Simulation summary

We ran MACE-MPA-0 (machine-learned potential) on ordered Mg0.75Cd0.25O (Imm2) (remark: without LO-TO splitting) and found that its highest optical phonon frequency at Γ is 564 cm^-1.
When copper molybdate-III (-1.5% biaxial strain parallel to (010)) is calculated with PET-OMat-S (machine-learned potential) (remark: not the ground state; without LO-TO splitting), the highest optical phonon frequency at Γ is 805 cm^-1.
When Ag1 Y2 Zr2 (I4/mmm) is calculated with SevenNet-0 (machine-learned potential) (remark: doubtful: it relaxed to a cell whose proportions differ from the given one's by over 8%; without LO-TO splitting), the highest optical phonon frequency at Γ is 131 cm^-1.
When VFe4AlSi2 (R-3m) is calculated with PBEsol (remark: without LO-TO splitting), the highest optical phonon frequency at Γ is 391 cm^-1.
We ran rev-vdW-DF2 on HgGaBr (P3m1) (remark: without LO-TO splitting) and found that its highest optical phonon frequency at Γ is 113 cm^-1.
When ordered La3CuSi0.5Ge0.5Se7 (P3) (ε_[1-100] = -1.2%, uniaxial) is calculated with PBEsol (remark: doubtful: the cell may not be fully relaxed; without LO-TO splitting), the highest optical phonon frequency at Γ is 427 cm^-1.
When Ti2N (P-3m1) (on the lattice of Hf2N) is calculated with PET-OMat-S (machine-learned potential) (remark: without LO-TO splitting), the highest optical phonon frequency at Γ is 462 cm^-1.
We ran PBEsol on BaAg2S2 (P-3m1) (remark: without LO-TO splitting) and found that its highest optical phonon frequency at Γ is 259 cm^-1.
When In1 Na1 S2 (P-3m1) is calculated with vdW-DF-C09 (remark: without LO-TO splitting), the highest optical phonon frequency at Γ is 282 cm^-1. Experimentally, In1 Na1 S2 (rhombohedral layered, R-3m) has a highest zone-centre phonon of 293 cm⁻¹ (film, 300 K, Raman).
When LuS2 (C2/m) is calculated with r2SCAN (remark: without LO-TO splitting), the highest optical phonon frequency at Γ is 525 cm^-1.
We ran r2SCAN on CuAl2-type AgIn2 (-2% biaxial strain parallel to (001)) (remark: without LO-TO splitting) and found that its highest optical phonon frequency at Γ is 161 cm^-1.
We ran HSE06 on F4 Fr2 H2 K1 Sb1 (I4/mmm) (remark: without LO-TO splitting) and found that its highest optical phonon frequency at Γ is 1163 cm^-1.
We ran r2SCAN on SrAu2O4 (I41/a) (remark: without LO-TO splitting) and found that its highest optical phonon frequency at Γ is 624 cm^-1.
When ordered In0.5Al0.5P0.5Sb0.5 (Pmm2) is calculated with PBEsol (remark: without LO-TO splitting), the highest optical phonon frequency at Γ is 376 cm^-1.
When ScPdCuGe2 (I-4m2) (-3.6% biaxial strain in the (001) plane, other dimensions held) is calculated with r2SCAN (remark: without LO-TO splitting), the highest optical phonon frequency at Γ is 338 cm^-1.
We ran r2SCAN on C3 Ge1 Mo1 Ti1 (P3m1) (+1.6% biaxial strain parallel to (0001)) (remark: without LO-TO splitting) and found that its highest optical phonon frequency at Γ is 726 cm^-1.